Computed values

Compound; Space group; Case; Theory; Remark; Theoretical band gap [eV]; experimental value
hexagonal Zr3S; P6322, No. 182; -; HISS+SOC; -; 0.00; -
GeC; P63/mmc; -3.6% uniaxial strain along [0001], other dimensions held; HSEsol; -; 0.69; -
cubic He; Fm-3m, No. 225; -; r²SCAN; -; 19.53; -
monoclinic SrBiO3; C2/m, No. 12; -; mBJ; -; 0.70; -
trigonal Cd2Mg4S5Se; P3m1, No. 156; -; HSE06; -; 2.27; -
tetragonal UAsTe; I4/mmm, No. 139; -; HSE06; -; 0.00; band gap = 0 eV (UGeTe type, metallic, no gap)
monoclinic IrGe; P21/c, No. 14; keeping the IrSi lattice; GGA-PBEsol; -; 0.00; unstrained IrGe (Pnma): band gap = 0 eV (a metal, no gap)
B2NSb; -; sheet, +1.5% biaxial strain in its plane; PBE0@PBE; -; 1.63; -
MgO; P3m1; -; HSE06; -; 5.26; MgO (Fm-3m): band gap = 7.6 eV
monoclinic MgAg2SiSSe3; Cm, No. 8; -; HSE06; -; 1.93; -
C18H10Cl2O2S2; P-1; -; SG4; -; 1.27; optical gap = 2.08 eV (295 K, optical spectroscopy)
orthorhombic Nb2Pd2GeSi; Pmc21, No. 26; -; r2SCAN+D3(BJ)-ATM; -; 0.00; -
monoclinic C4H4N8O2; P21/c, No. 14; uniaxial [001] strain of -1.2%; HISS; -; 3.98; -
Mg2LaNi; Cmcm; -; PBEsol+DMFT; -; 0.00; -
elpasolite Cs2NaYBr6; Fm-3m, No. 225; +1.6% (001) biaxial strain; PBE0@PBE; -; 6.42; -
SrYMg4Pt2; Amm2; -; r2SCAN+SOC; -; 0.00; -
orthorhombic Cs3H2F; Immm, No. 71; -; PBE0; -; 4.54; -
rhombohedral LiCa2AgCl6; R3, No. 146; -1% (0001) biaxial strain; r2SCANh; -; 5.12; -
hexagonal ScAlSb2; P63mc, No. 186; -; mBEEF; -; 0.15; -
ScGe2BiTe5; P3m1; -; GW (G0W0 from HSE06); -; 1.00; -
hexagonal Ga4Se3S; P63mc, No. 186; -; HSE06+D3(BJ); -; 1.98; -
hexagonal InSH; P-6m2, No. 187; keeping the ScSH lattice; TM; -; 0.00; -
SnTe2; Pa-3; +3% biaxial strain in the (111) plane, other dimensions held; HSE06; doubtful; 0.39; -
tetragonal YCo2Ge2; I4/mmm, No. 139; -; MS0; -; 0.00; -
monoclinic Hg3AsI3; Pm, No. 6; -; HSE12; -; 1.27; -
TiSiO4; Cmmm; -; HSE06; -; 2.70; -
rhombohedral YScGa2N4; R3m, No. 160; -; HSE06; -; 1.66; -
orthorhombic V2MoSi; Ama2, No. 40; -; GGA-PBEsol; -; 0.00; -
orthorhombic HfVNi4; Pmmn, No. 59; keeping the VMoNi4 lattice; HSE06; -; 0.00; -
orthorhombic CaSn2Te3; Immm, No. 71; -; HSE06; -; 0.95; -
tetragonal BaBiSe2F; P4/nmm, No. 129; uniaxial [110] strain of +0.5%; HSE06; -; 1.10; -
A15 Nb3Al; Pm-3n; -1.5% uniaxial strain along [001]; HISS; -; 0.00; unstrained Nb3Al (Pm-3n): band gap = 0 eV (a metal, no gap)